{"formula": "AuGeAs", "sg": "No. 5", "xc": "Boltzmann equation in r2SCAN+rVV10", "coherence fraction κ_C/(κ_P + κ_C) at 300 K from r2SCAN BTE calculations [%]": 0.19, "ratio of κ_L in the most conductive direction to that in the least conductive at 300 K (Boltzmann transport, r²SCAN)": 2.15, "smallest principal value of the lattice thermal conductivity tensor at 300 K from the Boltzmann transport equation with r²SCAN [W/(m K)]": 11.77, "average phonon linewidth-to-frequency ratio at 300 K from the Boltzmann transport equation with r2SCAN [%]": 0.46, "direction-averaged lattice contribution to the thermal conductivity at 300 K from Boltzmann transport theory at the r2SCAN level [W/(m K)]": 20.53, "average κ_lat (r2SCAN+vdW, 300 K, grain size 20 nm) [W/(m K)]": 3.546}
{"formula": "intermetallic Fe3Ir", "sg": "No. 123", "xc": "r²SCAN", "maximum magnetic moment on an individual atom [μB]": 3.08, "spontaneous magnetization [T]": 2.18, "absolute spin polarisation at the Fermi level [%]": 12, "E(lowest non-FM order) − E(FM) [meV per magnetic atom]": 171}
{"formula": "copper antimonide (CuSb3)", "sg": "No. 166", "xc": "Ziman's formula (on r2SCAN's electron-phonon coupling, with PBEsol's spin-orbit correction)", "r2SCAN phonon-limited temperature coefficient of resistivity α at 300 K with any correction for spin-orbit coupling [% per K]": 0.341}
{"formula": "CaAl2Si2-type BaCd2As2", "sg": "P-3m1", "xc": "evGW0 from r2SCAN", "E_g^dir (evGW₀) [eV]": 0.98, "expt.": "band gap = 0.73 eV (powder, photoluminescence)"}
{"formula": "Mg2CdSe3", "sg": "Cmc21", "case": "wavelength: 470, thickness: 500, diameter: 20, bias: 1.2, gap: HSE06, bands: semilocal", "xc": "HSE06, with r2SCAN's spin-orbit correction", "calculated photodiode E_g [eV]": 2.86}
{"formula": "Ga4GeSb2Se", "sg": "I-42m", "xc": "Boltzmann equation in r2SCAN+rVV10", "coherence fraction κ_C/(κ_P + κ_C) at 300 K from r2SCAN BTE calculations [%]": 1.15, "ratio of κ_L in the most conductive direction to that in the least conductive at 300 K (Boltzmann transport, r²SCAN)": 1.09, "smallest principal value of the lattice thermal conductivity tensor at 300 K from the Boltzmann transport equation with r²SCAN [W/(m K)]": 9.32, "average phonon linewidth-to-frequency ratio at 300 K from the Boltzmann transport equation with r2SCAN [%]": 0.86, "direction-averaged lattice thermal conductivity κ_L at 300 K from dispersion-corrected r2SCAN [W/(m K)]": 9.9}
{"formula": "samarium ruthenium silicide (SmRu2Si2)", "sg": "No. 139", "xc": "r²SCAN", "V/N [Å^3/atom]": 16.9}
{"formula": "intermetallic ScHf3Co8", "sg": "No. 160", "case": "(11-20) face", "xc": "r²SCAN", "surface formation energy [J/m2]": 2.53}
{"formula": "zinc tungsten oxide (Zn2WO4)", "sg": "No. 15", "xc": "HSE06 with independent particles, at long wavelengths", "long-wavelength birefringence in the independent-particle approximation with HSE06 bands": 0.205, "HSE06 independent-particle refractive index in the long-wavelength limit": 2.41}
{"formula": "wurtzite-stannite CdLi2GeS4", "xc": "r2SCAN+rVV10", "κ_ph,a (300 K, r2SCAN BTE) [W/(m K)]": 6.16, "r2SCAN lattice thermal conductivity κ_L in the b direction at 300 K from the phonon Boltzmann equation [W/(m K)]": 3.31, "lattice contribution to the c-axis thermal conductivity at 300 K from Boltzmann transport theory at the r2SCAN level [W/(m K)]": 4.83, "phonon mean free path at 50% cumulative lattice thermal conductivity at 300 K (BTE, r2SCAN) [nm]": 110.3, "mean κ_lat at 300 K with no phonon–isotope scattering (r2SCAN phonon BTE) [W/(m K)]": 4.88, "four-phonon scattering fraction for heat-carrying modes at 300 K from the Boltzmann transport equation with r2SCAN [%]": 11.0}
{"formula": "Zr4CN3", "sg": "R-3m", "xc": "Meep, on r2SCAN", "wire-grid polarizer extinction ratio at 248 nm [dB]": 37.3, "transmittance of the wire-grid polariser at a wavelength of 248 nm [%]": 42}
{"formula": "SnMgAsP", "sg": "No. 9", "case": "(021) face", "xc": "r2SCAN+rVV10", "surface formation energy [J/m2]": 0.83}
{"formula": "orthorhombic TiY2O5", "sg": "No. 62", "xc": "HSE", "calculated band gap E_g [eV]": 5.20}
{"formula": "lithium scandium selenide (Li3Sc5Se8)", "sg": "No. 166", "case": "(01-12) face", "xc": "r²SCAN", "surface formation energy [J/m2]": 0.47}
{"formula": "SrLaTa2O3N3", "sg": "R32", "xc": "HSE", "calculated band gap E_g [eV]": 2.39}
{"formula": "intermetallic SrAu8Zn4", "sg": "No. 139", "xc": "Meep, on r2SCAN", "wire-grid polarizer extinction ratio at 365 nm [dB]": 15.0, "transmittance of the wire-grid polariser at a wavelength of 365 nm [%]": 59}